Calculated properties

r2SCAN+U run on ScTiO3 (scandium titanium oxide) in Pnma finished: mass density = 4.38 g/cm^3, energy relative to competing phases = 50 meV atom⁻¹
DFT (r2SCAN) run on Ti2CuH2 in I4/mmm finished: highest Γ-point phonon frequency without LO–TO splitting = 1353 cm-1, frequency of the lowest-lying optical mode = 158 cm-1, vibrational frequency of H with all other atoms fixed = 1248 cm-1
GW (G0W0 from r2SCAN) run on BePdS2 (beryllium palladium sulfide) in P-4m2, start: r²SCAN finished: calculated electronic band gap = 1.60 eV
DFT (r2SCAN) run on Lu2Ni12P7 in P-6 finished: total magnetic moment per atom = 0.00 μB/atom
a calculation of effective masses (r2SCAN on HSE06's structure, without spin-orbit coupling) run on perovskite SrTaO2N in I4/mcm finished: energy separation between the VBM and the opposite-spin valence band edge = 0.00 eV, average effective mass of the heavier carrier (r2SCAN) = 0.50 m0
DFT (r2SCAN) run on Rb3UTaO7 (rubidium uranium tantalum oxide) in Cmcm finished: cell volume per atom = 16.6 Å^3/atom
DFT (r2SCAN) run on ZnAl2SnAs4 (zinc aluminum tin arsenide) in I-4 finished: total magnetic moment per atom = 0.00 μB/atom
GW (G0W0 from r2SCAN) run on CsSnCl3 (cesium tin chloride) in R3m finished: calculated electronic band gap = 2.50 eV; vs measured: CsSnCl3 (phase not stated): band gap 2.8 eV
DFT (r2SCAN) run on InVO4 in I41/amd finished: electronic contribution to the dielectric constant = 4.44, frequency of the lowest-lying optical mode = 47 cm-1, highest zone-centre vibrational frequency including the LO shift = 953 cm-1, spectral width with ε′ < 0 between 770 and 1250 cm⁻¹ = 156 cm-1
DFT (r2SCAN) run on Ba2AgO3(OH) in Cm finished: calculated Eg^dir = 1.39 eV
r2SCAN+rVV10, from the Fermi surface run on BaNb6S8 (barium niobium sulfide) in P-3 finished: mean plasma energy ħω_p = 2.60 eV
DFT-PBEsol run on Na4PtAu intermetallic in I422 finished: ΔHf = -0.16 eV atom⁻¹
r2SCAN+D4 run on Hg2MoO4 (mercury molybdenum oxide) in P2/c finished: mass density = 7.01 g/cm^3
hybrid DFT (HSE06) run on LiBeBN2 in Pmm2 finished: calculated electronic band gap = 3.36 eV
a learned potential, quasi-harmonic to first order, on a structure that the potential relaxed and DFT didn't run on Ir3Zn2Ge (iridium zinc germanide) in P-3m1 finished: average linear thermal expansion coefficient at 300 K (machine-learning potential) = 9.6 ppm/°C, mean linear thermal expansion coefficient from 300 to 1000 K predicted by a machine-learning potential = 9.9 ppm/°C, thermodynamic Grüneisen parameter at 300 K computed with a machine-learned interatomic potential = 2.33, (∂P/∂T)_V at 300 K from a machine-learned interatomic potential = 6.73 MPa/K, MLIP-predicted coefficient of thermal expansion αa at 300 K = 9.6 ppm/°C, coefficient of thermal expansion in the b direction at 300 K calculated with a machine learning interatomic potential = 9.6 ppm/°C
hybrid DFT (HSE06) run on TlSbO2 in P4mm finished: cell volume per atom = 20.1 Å^3/atom
harmonic phonons in HSE06 (as a correction to r2SCAN's) run on LiTlO2 in I41/amd, element: Li finished: HSE06 frequency of the softest zone-centre optic mode (negative when imaginary) = -10 cm-1, highest zone-centre mode wavenumber from HSE06 neglecting LO/TO splitting = 476 cm-1, lowest phonon frequency at cell-doubling wavevectors (HSE06, negative if imaginary) = -67 cm-1, largest imaginary phonon frequency (HSE06, given as negative, 0 if none) = -67 cm-1, maximum phonon frequency (HSE06) = 575 cm-1
r2SCAN, of the electrons alone, at long wavelengths run on RbB2F7 in P21 finished: birefringence δ = 0.014, RI = 1.341
r2SCAN+rVV10 run on Na5Ba2O in I-4m2 finished: calculated electronic band gap = 0.00 eV
phonons alone in PBEsol, at 300 K run on Sc2HfN in P63/mmc finished: electronic mean free path ℓ at T = 300 K = 1.7 nm
DFT-PBEsol run on Zn5Al intermetallic in P63/mmc finished: total magnetic moment per atom = 0.00 μB/atom
PBEsol, at 300 K with vibrations run on LiCu2Zn3 intermetallic in P-3m1 finished: V(300 K) from PBEsol including phonons = 12.67 Å^3/atom
hybrid DFT (HSE06) run on Sn3TeI2Br2 in P-3m1 finished: calculated Eg^dir = 1.54 eV
DFT-PBEsol run on BaTiO3 (barium titanium oxide) in P4mm finished: electronic contribution to the dielectric constant = 6.16, wavenumber of the lowest optical phonon at the Γ point = -39 cm-1, highest zone-centre vibrational frequency including the LO shift = 724 cm-1; vs measured: BaTiO3 (tetragonal perovskite, P4mm): electronic permittivity 5.3 (single crystal, ellipsometry)
DFT (r2SCAN) run on WGa4 intermetallic in Im-3m finished: ΔHf = -0.09 eV atom⁻¹
DFT (r2SCAN) run on Rh2In9 in P21/c finished: ΔHf = -0.29 eV atom⁻¹
r2SCAN+rVV10 run on Ca3PdO4 (calcium palladium oxide) in Immm finished: ΔHf = -2.60 eV atom⁻¹
DFT (r2SCAN) run on NaLiBe2F6 in C2/c finished: cell volume per atom = 9.8 Å^3/atom
hybrid DFT (HSE06) run on chalcopyrite AgAlS2 finished: cell volume per atom = 21.4 Å^3/atom; vs measured: volume 20.80 Å³/atom (diffraction)
DFT-PBEsol run on LiLa2Cu2 intermetallic in P4/mbm finished: mass density = 5.87 g/cm^3, DOS(EF) = 0.90 per eV per atom
rev-vdW-DF2 run on LiBeAs in P4/nmm finished: total magnetic moment per atom = 0.00 μB/atom
r2SCAN+rVV10 run on NbNBr2 in P21/m finished: mass density = 4.79 g/cm^3, cohesive energy Ec = 4.67 eV atom⁻¹